First-principles data

B2 CsI (based on the r²SCAN-rVV10 crystal structure) was studied in G0W0@PBE, where its calculated bandgap energy equals 6.01 eV. Measurements on CsI (Pm-3m) find a band gap of 6.3 eV (B2 (CsCl-type)).
gamma-Ge3N4 was studied in LDA, where its c33 equals 403 GPa, its c44 equals 235 GPa and its c66 equals 235 GPa.
Within HSE06, ZrSiO4 (space group I41/amd) is found to have a unit cell dimension a of 6.615 Å and a c lattice constant of 5.969 Å. Experiment gives it a = 6.612, c = 5.983 Å (diffraction).
Within revPBE+D3, K2EuSiSe5 (space group P21/c) is found to have a unit cell dimension a of 11.585 Å, a lattice constant b of 9.672 Å, a c lattice constant of 8.733 Å and a crystallographic angle β of 91.15 degrees.
Within rVV10, Mo2BC (space group Cmcm) is found to have a c33 of 538 GPa, a c44 of 167 GPa and a c66 of 172 GPa.
Ba5(BO3)3F (space group Pnma) was studied in MS2, where its unit cell dimension a equals 7.636 Å, its lattice constant b equals 14.813 Å and its c lattice constant equals 10.270 Å. Experimentally, it has a = 7.608, b = 14.83, c = 10.287 Å (293 K, diffraction, on the paper's own axes).
Within vdW-DF3-opt2, rock-salt CaTe is found to have an E_form of -1.71 eV per atom. In experiments on it, the formation enthalpy is -63 kcal/mol.
Dy3Ga5O12 (space group Ia-3d) was studied in HSEsol, where its V/N equals 11.3 Å³ per atom. Measurements on it find a volume of 11.65 Å³/atom (300 K, diffraction).